Simulation summary

[WC] La-Cu compound LaCu (#194): density of states within about 0.2 eV of the Fermi level = 0.943 states/eV per atom
[rVV10] C2H6N10O2 (#2): lowest optical phonon at the zone centre (negative if imaginary) = 64.55 cm⁻¹
[MACE-MPA-0 (machine-learned potential)] YIn2Ga2N5 (yttrium indium gallium nitride) (#71): volume = 12.1 Å³ per atom
[PBEsol] ScPd6Sb (scandium palladium antimonide) (#123), biaxially strained by +2.4% in the (100) plane, cell otherwise fixed: density of states within about 0.2 eV of the Fermi level = 0.343 states/eV per atom, energy relative to the unstrained cell = 20.73 meV/atom, mean in-plane stress, positive in tension = 8.375 GPa
[r2SCAN] WRu2Co (R-3m), on the lattice of WMo2Co: magnetic moment = 0.75 μB per atom
[PBEsol] Cr-Ru-Fe compound CrRuFe2 (#123) (remark: doubtful): density of states within about 0.2 eV of the Fermi level = 1.141 states/eV per atom, mean Fermi velocity = 3.434 10⁵ m/s, spin polarisation near the Fermi level = -32.91 %, largest spin moment on one atom = 1.300 μB
[SCAN+rVV10] ordered SnSe1.5Te0.5 (#187): density of states within about 0.4 eV of the Fermi level = 0.427 states/eV per atom
[HSE06] Sr2Au6Pb (Fm-3m) (remark: doubtful: it includes the strain energy of another functional's geometry): formation energy = -0.41 eV per atom
[SevenNet-0 (machine-learned potential)] Nb2HfTaC2N2 (C2/m): lowest optical phonon at the zone centre (negative if imaginary) = 62.69 cm⁻¹
[HSE06] MgCu2SiS4 (#31): volume = 18.9 Å³ per atom; vs experimental value: volume 18.83 Å³/atom (293 K, diffraction)
[PBEsol] ordered Mg0.5Zn0.5Se0.5Te0.5 (#25): density = 4.516 g/cm³, mean distance to the nearest neighbour = 2.545 Å, lattice constant a = 4.210 Å, lattice constant b = 4.276 Å, lattice constant c = 6.050 Å, mean distance from the Mg site to its 4 nearest neighbours = 2.665 Å
[MS0] CdRhCl6 (cadmium rhodium chloride) (#148) (remark: doubtful: it includes the strain energy of another functional's geometry): formation energy = -0.70 eV per atom
[HSE06+D3(BJ)] V2TiWS8 (vanadium titanium tungsten sulfide) (#25): theoretical band gap = 0.00 eV
[r2SCAN+D3(BJ)] C5H8F4N2O (#15), pressure: 1 GPa (remark: without LO-TO splitting): highest zone-center phonon = 3131 cm⁻¹
[r2SCAN+rVV10] SrFeSn2Ge (strontium iron tin germanide) (#107): density of states within about 0.2 eV of the Fermi level = 0.568 states/eV per atom, spin polarisation near the Fermi level = -44.33 %, largest spin moment on one atom = 2.206 μB
[HSE06] Ti-Ru-Al compound TiRu5Al4 (#123): theoretical band gap = 0.00 eV
[r2SCAN] Pd-Bi-Sn compound PdBiSn (#160): formation energy = -0.08 eV per atom
[r2SCAN+D3(BJ)] KSbI4 (#12), biaxially strained by -0.75% in the (100) plane: theoretical band gap = 1.73 eV
[LDA] InTe2 (indium telluride) (#164) (remark: doubtful: it includes the strain energy of another functional's geometry): formation energy = -0.12 eV per atom
[SevenNet-0 (machine-learned potential)] Ti-Co-Pt-Al compound TiCoPtAl (#51), under uniaxial strain of +1.5% in the [010] direction, other dimensions fixed: energy relative to the unstrained cell = 2.155 meV/atom, uniaxial stress, positive in tension = 3.227 GPa
[HSE06+D3] C5H8Te3 (C2/c): volume = 15.8 Å³ per atom
[PBEsol] Ta4Os2NiPdSn4 (I-4): formation energy = -0.21 eV per atom
[HSE06] Hf2MnSe3S3 (Cm), on the lattice of Ti2MnSe3S3: magnetic moment = 0.33 μB per atom
[PBEsol] Sn3Ge2SiN8 (R3m), +1% uniaxial strain along [1-100], other dimensions held: hole mass (harmonic mean over directions) = 0.648 m_e, energy relative to the unstrained cell = 1.169 meV/atom, uniaxial stress, positive in tension = 4.052 GPa